Calculated properties

## ZrNbRuC (space group P63mc)
LDA results
ΔHf: -0.46 eV/atom

## In2Al3As3Bi2 (space group Imm2)
PBEsol results
volume: 28.3 Å³/atom

## Cd2KCsAs2 (space group P4mm)
WC results
remark: doubtful: the gap is so narrow that the bands may be inverted
me*: 0.07 m0

## Ga2Ag2S3Te (space group C2)
HSE06 results
me*: 0.16 m0

## InGaB2N4 (space group I-42m), -0.8% uniaxial strain along [001]
PET-OMat-S (machine-learned potential) results
volume: 9.4 Å³/atom

## AlZnZr2 (space group P4/mmm)
r2SCAN results
density of states within about 0.2 eV of the Fermi energy: 0.786 states/eV per atom
⟨vF⟩: 3.438 10⁵ m/s
isotropically averaged Drude plasma energy: 4.156 eV
Drude ħω_p (ab-plane component): 4.745 eV
c-axis unscreened plasma energy: 2.606 eV
direction-averaged ρλ: 11.78 10⁻¹⁶ Ω m²

## BiSnAg (space group F-43m)
rSCAN results
volume: 27.6 Å³/atom

## PbCaAgLiBr6 (space group R3)
MACE-MPA-0 (machine-learned potential) results
shear modulus (VRH average): 5.77 GPa
VRH-averaged elastic modulus E: 15.96 GPa
elastic stiffness constant C11: 32.08 GPa
elastic stiffness constant C12: 19.05 GPa
elastic stiffness constant C13: 17.93 GPa
elastic stiffness constant C33: 31.19 GPa

## YScAg (space group I4mm)
r2SCAN results
remark: doubtful
phonon-limited basal-plane resistivity at 300 K: 136.7 uOhm cm
c-axis electron-phonon resistivity at 300 K: 185.2 uOhm cm
EPC constant λ: 1.366
300 K electron mean free path: 1.161 nm

## indium monotelluride (space group C2/m), on the lattice of InSe
optB86b-vdW results
theoretical band-gap energy: 0.58 eV
experiment: unstrained InTe (I4/mcm): band gap 0.22 eV (polycrystal, optical absorption)

## magnesium tungstate (space group P21/c)
r2SCANh+SOC results
theoretical smallest valence-to-conduction band gap at the same k-point: 6.609 eV
experiment: MgWO4 (P2/c): optical gap 4.17 eV (at an unstated temperature, by ultraviolet–visible spectroscopy, on a sample made by solid-state reaction)

## Mg2BaS3 (space group P-3m1)
PBEsol results
volume: 21.5 Å³/atom

## FrCsTiCl6 (space group F-43m)
PBEsol results
bulk modulus K: 12 GPa

## Ga3MgBa (space group I-4m2)
MACE-MPA-0 (machine-learned potential) results
elastic stiffness constant C44: 33.89 GPa
VRH Poisson's ratio: 0.237
polycrystalline longitudinal sound velocity: 3.835 km/s
polycrystalline transverse sound velocity: 2.251 km/s
Debye temperature derived from elastic moduli: 256.2 K

## Ru4GeSi3 (space group R3)
BEEF-vdW results
bulk modulus K: 195 GPa

## InTeS (space group Cmcm), at 1.5 GPa
PBEsol results
longest Te bond length in the first coordination shell: 2.949 Å
volumetric change: -3.081 %

## Al2Cl2IBr3 (space group P1)
r2SCAN+D3(BJ) results
ΔHf: -1.48 eV/atom

## NbTi3N4 (space group I4/mmm)
PET-OMAD-S (machine-learned potential) results
remark: without LO-TO splitting
highest optical phonon frequency at Γ: 597 cm⁻¹

## Ag2Ca3Si (space group P4/mmm), on the lattice of Ca3Ag2Ga
r2SCAN results
mean nearest-neighbour distance: 3.157 Å
avg. NN distance at the Si site (8 neighbors): 3.114 Å

## Ag2MgGeS4 (space group P-42m), on the lattice of MgAg2SnS4
r2SCAN results
theoretical smallest valence-to-conduction band gap at the same k-point: 1.002 eV

## Ti3WC4 (space group I4/mmm)
r2SCAN results
a-axis length: 4.320 Å
unit-cell edge length c: 8.661 Å
ρ_calc: 7.714 g/cc
mean nearest-neighbour distance: 2.158 Å

## tin diselenide (space group I4/mcm)
rMS-RPBEl results
volume: 26.1 Å³/atom
experiment: SnSe2 (P-3m1): volume 25.73 Å³/atom (diffraction)

## V2Pb (space group I4/mmm), on the lattice of Ta2Pb
r2SCAN results
remark: without LO-TO splitting
highest optical phonon frequency at Γ: 185 cm⁻¹

## V2SiO5 (space group I41/amd), -4.5% uniaxial strain along [001], other dimensions held
PBEsol results
remark: without LO-TO splitting
highest optical phonon frequency at Γ: 1004 cm⁻¹